DFT results

Formula	Symmetry	Case	Functional	Result	lab value
cubic sodium bismuthide	-	-	r2SCAN	a-axis length 7.606 Å; theoretical density 4.196 g/cm^3; mean NN distance 3.293 Å; shortest nearest-neighbor distance 3.293 Å	Na3Bi (P63/mmc): density 3.7 g/cm³
Ga2TeSe	R3m	-	PBE+D3(BJ)	a-axis length 3.936 Å; lattice constant c 24.19 Å; theoretical density 5.310 g/cm^3; mean NN distance 2.512 Å; avg. interlayer spacing 8.063 Å	-
Pd5CdSe	P4/mmm	-	PBE	a-axis length 4.067 Å; lattice constant c 7.128 Å	a = 4.006, c = 7.005 Å (powder XRD)
magnesium cadmium selenide MgCd2Se3	P3m1	Se-site Cl (ClSe) (site 2 of 6), on 1 of 18 sublattice sites	PBE	a-axis length 4.365 Å; lattice constant c 21.25 Å; average distance from the impurity site to the 4 nearest atoms 2.851 Å; atomic volume change ΔΩ/Ω0 1.291 %	-
wurtzite indium nitride	P6_3mc	N-site S (SN), 12.5% S doping	PBEsol	a-axis length 3.610 Å; lattice constant c 5.894 Å; average distance from the impurity site to the 4 nearest atoms 2.483 Å; atomic volume change ΔΩ/Ω0 7.544 %	-
IGZO (InGaZnO4)	R3m	-	PBE	a-axis length 3.361 Å; lattice constant c 26.15 Å; theoretical density 6.114 g/cm^3; mean NN distance 2.012 Å; mean Ga–neighbor distance (5 nearest neighbors) 1.961 Å	InGaZnO4 (R-3m): density 6.1 g/cm³ (single crystal, epitaxial film, X-ray reflectivity)
sodium indate (NaInO2)	R-3m	-	PBEsol	a-axis length 3.245 Å; lattice constant c 16.39 Å; theoretical density 5.659 g/cm^3; mean NN distance 2.267 Å; mean In–neighbor distance (6 nearest neighbors) 2.210 Å	a = 3.235 Å (rhombohedral delafossite, hexagonal setting)
In2PSb	R3m	Sn substituting for Sb, 1 in 7	PBEsol	a-axis length 4.352 Å; lattice constant c 21.79 Å; average distance from the impurity site to the 4 nearest atoms 2.739 Å; atomic volume change ΔΩ/Ω0 -0.211 %	-
yttrium scandium indium nitride YScInN3	P3m1	Y-site Zr (ZrY), on 1 of 4 sublattice sites	PBE	a-axis length 3.330 Å; lattice constant c 8.032 Å; average distance from the impurity site to the 6 nearest atoms 2.294 Å; atomic volume change ΔΩ/Ω0 -1.618 %	-
TeSe5	P1	Se-site Sb (SbSe) (site 1 of 5), 20% Sb doping	PBEsol	a-axis length 3.979 Å; b 6.745 Å; lattice constant c 6.478 Å; average distance from the impurity site to the 2 nearest atoms 2.824 Å; atomic volume change ΔΩ/Ω0 -0.679 %	-
ordered In0.5Ga0.5P0.5As0.5	C222	P-site Ge (GeP) (next to 4 In), 25% Ge-doped, at a (110) biaxial strain of -2.4% (ordered structure's axes)	PBE	a-axis length 5.696 Å; b 6.027 Å; lattice constant c 11.46 Å; average distance from the impurity site to the 4 nearest atoms 2.591 Å; atomic volume change ΔΩ/Ω0 0.992 %	-
HfZr3CN3	P3m1	N-site O (ON) (next to 1 C, 3 Hf, 1 N and 3 Zr), 8.33% O doping	r2SCAN	a-axis length 3.195 Å; lattice constant c 11.04 Å; average distance from the impurity site to the 8 nearest atoms 2.449 Å; atomic volume change ΔΩ/Ω0 0.099 %	-
ordered Ge0.5Si2.5N4	Pm	-	PBEsol	a-axis length 7.680 Å; b 2.939 Å; lattice constant c 7.703 Å; interaxial angle β in the conventional cell 119.8 degrees	-
ordered LiTa0.5Nb0.5O3	R3	Ta-site Zr (ZrTa), on 1 of 4 sublattice sites	PBEsol	a-axis length 5.153 Å; lattice constant c 13.88 Å; average distance from the impurity site to the 6 nearest atoms 2.081 Å; atomic volume change ΔΩ/Ω0 1.215 %	-
intermetallic Ti2CoAl3	P4mm	Al-site Zn (ZnAl) (next to 8 Al, 1 Co and 4 Ti), 8.33% Zn doping	PBEsol	a-axis length 2.855 Å; lattice constant c 10.57 Å; average distance from the impurity site to the 13 nearest atoms 2.818 Å; atomic volume change ΔΩ/Ω0 -0.371 %	-
W3MoO12	P4mm	Ta substituting for W (site 3 of 3), 1 in 6	PBEsol	a-axis length 5.348 Å; lattice constant c 7.859 Å; average distance from the impurity site to the 5 nearest atoms 1.926 Å; atomic volume change ΔΩ/Ω0 0.822 %	-